Computed values

Crystal & Symmetry & Case & Theory & Remark & Result & observed \\
\hline
ordered RaBa$_{1.5}$Sr$_{0.5}$Se$_{3}$ & Cm & - & DFT (PBEsol) & doubtful: it relaxed to a cell whose proportions differ from the given one's by over 8% & polycrystalline longitudinal sound velocity 3.530 km s⁻¹; transverse acoustic velocity v$_{T}$ in polycrystalline form 2.005 km s⁻¹; θ$_{D}$ from elastic constants 202.4 K & - \\
L12 Ni$_{3}$Pt & Pm-3m & - & rSCAN & - & total magnetic moment per atom 0.7 μB/atom & saturation moment per atom 0.38 μB (Cu3Au type (L1_2), ordered, annealed, ordered; extrapolated to 0 K) \\
Cd$_{3}$Se$_{4}$Sn & I-42m & uniaxially strained by +2% along [100] & r²SCAN+D3(BJ) & - & calculated energy gap 1.2 eV & - \\
Cu$_{2}$I$_{4}$Zn & P-42m & - & r²SCAN+SOC & - & heat of formation -0.5 eV per atom & - \\
Ca$_{2}$Pt$_{3}$Sb & R-3m & - & TM & - & heat of formation -0.9 eV per atom & - \\
MoNiAl & Imma & - & DFT (PBEsol) & - & room-temperature resistivity 35 micro-ohm cm & - \\
ordered Mg$_{2}$Sn$_{0.5}$Si$_{0.5}$O$_{4}$ & I-4 & - & DFT (PBEsol) & - & electron effective mass m* 0.37 m₀ & - \\
Hg$_{3}$MgS$_{5}$SeZn$_{2}$ & Cm & - & B3PW91 & - & calculated energy gap 1.7 eV & - \\
ordered Cs$_{2}$CdSn$_{0.5}$Si$_{0.5}$ & Amm2 & keeping the Cs$_{4}$Zn$_{2}$SnSi lattice & LC-ωPBE+SOC & - & calculated energy gap 4.3 eV & - \\
ordered Ge$_{1.5}$Sn$_{1.5}$C & Pmm2 & - & HSE06 hybrid DFT & - & heat of formation 0.5 eV per atom & - \\
HfNbFe & Imma & - & SG4 & - & bulk modulus 183 GPa & - \\
Cu$_{2}$InSScSe$_{3}$ & P1 & keeping the Cu$_{2}$InAlSe$_{3}$S lattice & HSE06 hybrid DFT & - & mean nearest-neighbour distance 2.362 Å; ⟨d⟩ from the Sc site to its 4 NNs 2.513 Å & - \\
ordered Cd$_{0.75}$Zn$_{0.25}$Se & R3m & - & OFR2 & - & heat of formation -0.7 eV per atom & - \\
beta-InSe & P63/mmc & +2% uniaxial strain along [1-100], other dimensions held & DD-r²SCANH & - & calculated E$_{g}$^dir 1.460 eV & InSe (P63/mmc): band gap 1.34 eV (as the energy of the lowest free exciton, at 17 K, by optical absorption, on a single crystal) \\
MnSi$_{4}$ & Im-3m & keeping the MnGe$_{4}$ lattice & DFT (PBEsol) & - & total magnetic moment per atom 0.5 μB/atom & - \\
I$_{4}$K$_{2}$RbTl & P2/m & - & vdW-DF-cx & - & calculated energy gap 3.5 eV & - \\
Ba$_{2}$IrO$_{4}$ & I4/mmm & [100], [001] shear strain component = +1.2% & DFT (PBEsol) & without LO-TO splitting & ω$_{max}$(Γ) 593 cm⁻¹ & - \\
ordered Ga$_{0.5}$Al$_{0.5}$As$_{0.5}$Sb$_{0.5}$ & P3m1 & - & DFT (PBEsol) & - & bulk modulus 60 GPa & - \\
Al$_{2}$LiNi & Fm-3m & keeping the LiPtAl$_{2}$ lattice & DFT (PBEsol) & - & calculated energy gap 0.0 eV & - \\
HgZn4SeTe4 & R3m & - & Stillinger-Weber (force field) & - & atomic volume 28 Å³/atom & - \\
CsBrI2 & R-3m & - & DFT (PBEsol) & - & isotropic shear modulus μ (Hill approximation) 3.91 GPa; VRH-averaged elastic modulus E 10.19 GPa; elastic tensor component C$_{11}$ 17.25 GPa; elastic tensor component C$_{12}$ 7.09 GPa; elastic tensor component C$_{13}$ -0.38 GPa & - \\
CGaHf$_{2}$ & R-3m & - & MS-PBEl & - & calculated energy gap 0.0 eV & - \\
ordered In$_{0.25}$Al$_{0.75}$As$_{0.5}$Sb$_{0.5}$ & R3m & under an applied pressure of 1.5 GPa & HSE06 hybrid DFT & - & volume change -2.341 % & - \\
rock-salt HfC & Fm-3m & +2% biaxial strain in the (111) plane & HSE06 hybrid DFT & - & atomic volume 13 Å³/atom & - \\